Simulation summary

DFT (PBE) predicts that ZrNbGe2S8 (space group Immm) has an enthalpy of formation of -0.58 eV/atom. DFT (PBEsol) predicts that AlBiO3 (space group #99) has an enthalpy of formation of -2.20 eV/atom. r2SCAN+rVV10 gives AgMgBO3 (space group P63/mmc) an enthalpy of formation of -2.17 eV/atom. DFT (PBE) gives TaMn3Li2O8 (space group #12) an enthalpy of formation of -2.07 eV/atom. DFT (PBEsol) gives Al3InSb4 (space group #25) an enthalpy of formation of 0.14 eV/atom. DFT (PBE) predicts that paraelectric TaLiO3 (remark: doubtful: it includes the strain energy of another functional's geometry) has an enthalpy of formation of -2.67 eV/atom. Measurements on TaLiO3 (rhombohedral, R3c) find a formation enthalpy of -2.935 eV/atom (powder, 298 K, oxide melt solution calorimetry with thermochemical cycle). DFT (PBE) predicts that GaIn2As3 (space group #156) (remark: doubtful: it includes the strain energy of another functional's geometry) has an enthalpy of formation of -0.24 eV/atom. DFT (PBEsol) predicts that NbTaN2 (space group #150) has an enthalpy of formation of -1.37 eV/atom. PET-OMat-S (machine-learned potential) gives Ga2NP (space group #156) (P3m1 order with 12% unlike pairs) an enthalpy of formation of -0.24 eV/atom. DFT (PBEsol) gives Hf2CN (space group Imma) an enthalpy of formation of -1.57 eV/atom. MACE-MPA-0 (machine-learned potential) predicts that VSnS4 (space group #187) (remark: doubtful: it includes the strain energy of another functional's geometry) has an enthalpy of formation of -0.37 eV/atom. DFT (r2SCAN) predicts that Co2Th (space group #191) (remark: doubtful: a missing or small moment may come from starting with too little spin, or none) has an enthalpy of formation of -0.02 eV/atom.